tetragonal SiS2 (I-42d) / LDA / K_0: 31 GPa
ditungsten nitride (W2N) (P6_3/mmc), +1.5% biaxial strain in the (10-10) plane / HSE06 / electronic density of states near the Fermi level (within about 0.2 eV): 0.400 states/eV per atom / strain energy per atom: 10.80 meV atom⁻¹ / average in-plane normal stress (+ tensile, − compressive): 9.786 GPa
Ti4CN (Cmmm) / r2SCAN / atomic volume: 12.7 Å³/atom
LaY2Tl3S3TeSe2 (Cm) / r2SCAN / atomic volume: 29.8 Å³/atom
LuIrF6 (R-3) / r2SCAN / isotropic shear modulus μ (Hill approximation): 18.09 GPa / E_VRH: 40.93 GPa / elastic modulus C11: 34.63 GPa / elastic modulus C12: -3.93 GPa / elastic modulus C13: 20.95 GPa
MgCd2Zn3O6 (P3m1) / HSE06 / atomic volume: 13.4 Å³/atom
BaSrNi4 (Immm) / HISS / electronic density of states near the Fermi level (within about 0.2 eV): 0.299 states/eV per atom
Mo4C3 (I4/mmm) / PBEsol+DMFT / computed energy gap: 0.00 eV
LiSrCuF6 (P312), +2.25% uniaxial strain along [1-100] / r2SCAN / largest on-site spin moment: 1.237 μ_B / strain energy per atom: 1.108 meV atom⁻¹ / uniaxial stress σ (positive in tension): 1.208 GPa
LiAg4F5 (I4/m) / r2SCAN (remark: doubtful) / ⟨ε_∞⟩: 4.576 / direction-averaged n(0): 2.139
Y3LuO6 (P3m1) / MACE-MPA-0 (machine-learned potential) / K_0: 150 GPa
Ca2Zn3S4Te (R3m) / AM05 / computed energy gap: 0.41 eV
bismuth selenide bromide (BiSeBr) (P2_1/m), +3.38% shear strain between [010] and [100] / HSE06+D3 / lowest Γ-point phonon frequency excluding acoustic modes (imaginary reported as negative): 31.65 1/cm
K2CaZn2Te4 (C2/m) / r2SCANh / computed direct band gap: 2.228 eV
Pd3In (Pm-3m) / SevenNet-0 (machine-learned potential) / lowest Γ-point phonon frequency excluding acoustic modes (imaginary reported as negative): 103.0 1/cm
RbK4CuO2Se (P4/mmm) / r2SCAN / lowest Γ-point phonon frequency excluding acoustic modes (imaginary reported as negative): 58.15 1/cm / ⟨ε_∞⟩: 3.090 / direction-averaged n(0): 1.758
rhombohedral elemental phosphorus / WC+SOC / electronic density of states near the Fermi level (within about 0.2 eV): 0.207 states/eV per atom / average band velocity magnitude at E_F: 6.534 10⁵ m/s
B19 MoIr, -2% biaxial strain in the (001) plane / MACE-MPA-0 (machine-learned potential) / atomic volume: 14.5 Å³/atom; vs experiment: unstrained MoIr (Pmma): volume 14.64 Å³/atom (diffraction)
Hf2MnPd (Fm-3m) / HSE06 / K_0: 163 GPa
Nb2AuC (P63/mmc) / TPSS / atomic volume: 15.1 Å³/atom
LiGaSTe (Cc) / MACE-MPA-0+D3(BJ) (machine-learned potential) / formation energy from the elements: -0.83 eV per atom
SrIr2P2 (P3_221) / PBEsol / atomic volume: 18.3 Å³/atom
Na2HgSiS4 (I-42m) / MS2 / formation energy from the elements: -0.82 eV per atom
K3AuO (Pm-3m) / TPSS / computed direct band gap: 0.701 eV
KTlAgTaSe4 (I222) / r2SCAN / ⟨ε_∞⟩: 6.492 / direction-averaged n(0): 2.548
AgCu2PS4 (Pmn21) / r2SCAN (remark: without LO-TO splitting) / highest-frequency Γ mode without LO–TO splitting: 501 1/cm
SnGe (P-3m1), at 2 GPa / MACE-MPA-0 (machine-learned potential) (remark: without LO-TO splitting) / highest-frequency Γ mode without LO–TO splitting: 232 1/cm
InAlPAs (Pmm2), -0.75% uniaxial strain along [001] / HSE06 / longest As–neighbour distance in the first coordination sphere: 2.605 Å / strain averaged over the two transverse directions: 0.254 %
Rh2Sn3Pb (Fmm2) / r2SCAN / electronic density of states near the Fermi level (within about 0.2 eV): 0.394 states/eV per atom
Ta4NbV2 (Cmmm) / PBEsol / electronic density of states near the Fermi level (within about 0.4 eV): 0.986 states/eV per atom / isotropic shear modulus μ (Hill approximation): 64.01 GPa / E_VRH: 173.6 GPa / highest Γ-point phonon frequency of the simulation cell: 332.8 1/cm / E_mix (ref. Ta4V3 and Ta4Nb3, both P6/mmm): -1.924 meV atom⁻¹ / Voigt-Reuss-Hill Poisson ratio ν_VRH: 0.356
YPd5Ga (P4/mmm) / PBEsol (remark: without LO-TO splitting) / highest-frequency Γ mode without LO–TO splitting: 243 1/cm
Sr3AsSb (Pmmn) / PBEsol (remark: without LO-TO splitting) / highest-frequency Γ mode without LO–TO splitting: 165 1/cm